Computed values

Task: estimate the DFT-PBE result for tetragonal Al2Ga2Ca in No. 139.
Answer: atomic volume 20.2 A^3/atom
In the lab, it shows a volume of 20.16 Å³/atom (diffraction).

Q: What does DFT-r2SCAN give for RbSrSb in P4/nmm (no spin)?
A: The atomic volume is 46.1 A^3/atom.

Task: estimate the DFT-r2SCAN result for cubic Ga12PtZr4 in No. 229.
Answer: atomic volume 17.0 A^3/atom

Q: What does DFT-PBE give for orthorhombic Sc4Pu in No. 38?
A: The atomic volume is 24.9 A^3/atom.

Task: estimate the r²SCAN+U result for monoclinic CrMn3O8 in No. 10.
Answer: atomic volume 10.0 A^3/atom

Q: What does r²SCAN+rVV10 give for orthorhombic CaHfO4H2 in No. 18?
A: The atomic volume is 10.6 A^3/atom.

Q: What does DFT-r2SCAN give for CaLaAu2Ge2 in P-6m2?
A: The atomic volume is 22.7 A^3/atom.

Q: What does DFT-r2SCAN give for tetragonal Tl2Cd2Ba in No. 139?
A: The atomic volume is 30.2 A^3/atom.

Q: What does DFT-HSE06 give for rhombohedral ScKS2 in No. 166?
A: The atomic volume is 23.0 A^3/atom.
Experimentally, it has a volume of 22.76 Å³/atom (292 K, diffraction).

Task: estimate the DFT-r2SCAN result for orthorhombic ZnSr in No. 62.
Answer: atomic volume 31.4 A^3/atom

Task: estimate the HSE06+D3 result for PdCl2 in C2/m.
Answer: atomic volume 22.8 A^3/atom
When PdCl2 (Pnnm) is measured, the volume is 23.33 Å³/atom (diffraction).

Q: What does DFT-r2SCAN give for tetragonal Ga6NiCe in No. 123?
A: The atomic volume is 17.7 A^3/atom.